DFT results

Q: What does r²SCAN+D3(BJ) give for C3IN (space group P21/m)?
A: The calculated band-gap energy is 3.32 eV.

Q: What does GGA-PBEsol give for orthorhombic CGe$_5$Si$_2$ (space group Cmm2) (12 GPa)?
A: The calculated band-gap energy is 0.00 eV.

Task: estimate the GGA-PBEsol result for tetragonal Al$_5$CoZr (space group P4/mmm).
Answer: calculated band-gap energy 0.00 eV

Q: What does r²SCAN0 give for rhombohedral BeCd$_5$Te$_6$ (space group R3)?
A: The calculated band-gap energy is 2.77 eV.

Q: What does HSE give for monoclinic As$_3$Sc$_6$Se$_2$Te (space group C2/m)?
A: The calculated band-gap energy is 0.00 eV.

Task: estimate the HSE result for HfTiIr2Zn2Ga2 (space group P-4m2).
Answer: calculated band-gap energy 0.25 eV

Q: What does r²SCAN give for monoclinic C$_2$Sr (space group C2/m)?
A: The calculated band-gap energy is 2.78 eV.

Q: What does DD-RSH-CAM give for triclinic Cs$_3$H$_4$KO$_4$ (space group P1)?
A: The calculated band-gap energy is 7.73 eV.

Task: estimate the vdW-DF result for tetragonal BrO$_4$Sb$_2$Tl (space group P4/mmm).
Answer: calculated band-gap energy 0.95 eV

Q: What does HSE give for monoclinic FInMoO$_4$ (space group C2/m) (uniaxial [001] strain of +3%)?
A: The calculated band-gap energy is 5.42 eV.

Q: What does LDA give for L12 TaRh3 (space group Pm-3m) (-3.6% uniaxial strain along [110])?
A: The calculated band-gap energy is 0.00 eV.

Q: What does SCAN give for monoclinic Bi$_2$SSb$_2$SeTe$_4$ (space group P2/m)?
A: The calculated band-gap energy is 0.20 eV.

Q: What does HSE give for tetragonal Au$_2$GaInS$_4$ (space group I-4)?
A: The calculated band-gap energy is 0.68 eV.

Q: What does LDA give for monoclinic SSeSi$_2$Te$_2$ (space group Cm)?
A: The calculated band-gap energy is 0.56 eV.

Task: estimate the HSE result for tetragonal Ge$_2$NiRuSr (space group I-4m2) ((001) biaxial strain, ε = +3%).
Answer: calculated band-gap energy 0.00 eV

Task: estimate the HSE result for Hf2NbN2 (space group R-3m).
Answer: calculated band-gap energy 0.00 eV

Task: estimate the HSE result for Mg2HgZn5Se8 (space group P3m1) (+1.5% uniaxial strain along [11-20]).
Answer: calculated band-gap energy 1.48 eV

Q: What does HSE give for hexagonal Ru$_5$Ti$_3$ (space group P-6m2) (at the lattice parameters of Mo$_3$Ru$_5$)?
A: The calculated band-gap energy is 0.00 eV.

Task: estimate the HSEsol result for hexagonal Ag$_2$Sn$_3$Sr (space group P6/mmm).
Answer: calculated band-gap energy 0.00 eV

Q: What does GGA-PBEsol give for monoclinic GeMn$_2$Pd$_2$Si$_3$Sr$_2$ (space group C2)?
A: The calculated band-gap energy is 0.00 eV.

Task: estimate the mBEEF result for 2H-CuGaO2 (space group P63/mmc).
Answer: calculated band-gap energy 1.21 eV
Experiment gives CuGaO2 (delafossite) an optical gap of 3.6 eV (direct absorption edge).

Q: What does HISS give for orthorhombic Hf$_2$Si$_6$Ta (space group C222)?
A: The calculated band-gap energy is 0.00 eV.

Q: What does HSE give for trigonal AlPPb (space group P3m1)?
A: The calculated band-gap energy is 0.00 eV.

Q: What does HSE03 give for tetragonal As$_4$BeGeMgSi (space group I-4)?
A: The calculated band-gap energy is 1.34 eV.

Q: What does rVV10 give for monoclinic Hf$_3$S$_5$Se (space group Cm)?
A: The calculated band-gap energy is 0.87 eV.
Experimentally, Hf3S5Se (alloy, P-3m1) has a band gap of 1.73 eV (300 K, optical absorption edge).

Task: estimate the DD-r²SCANH result for tetragonal Ga$_2$InLuN$_4$ (space group I-4).
Answer: calculated band-gap energy 2.92 eV

Q: What does r²SCAN+D3(BJ)-ATM give for InZn (space group I41/amd) (on the lattice of InSn)?
A: The calculated band-gap energy is 0.00 eV.

Task: estimate the GGA-PBEsol result for monoclinic CClO$_2$Pb (space group C2/m).
Answer: calculated band-gap energy 2.76 eV

Q: What does ωB97X give for tetragonal Al$_2$CaTe$_4$ (space group P4/nbm) ((001) biaxial strain, ε = +0.5%)?
A: The calculated band-gap energy is 6.13 eV.

Q: What does r²SCAN give for orthorhombic AgS$_2$Sb (space group Pnma)?
A: The calculated band-gap energy is 1.48 eV.
As measured, AgS2Sb (phase not stated) has a band gap of 1.73 eV.

Q: What does mBJ give for monoclinic GaI$_4$In$_2$Na (space group P2/m) (+1.5% uniaxial deformation along [001], cell otherwise fixed)?
A: The calculated band-gap energy is 1.84 eV.

Q: What does r²SCAN+SOC give for orthorhombic W₂NbTiN₄ (space group Amm2)?
A: The calculated band-gap energy is 0.00 eV.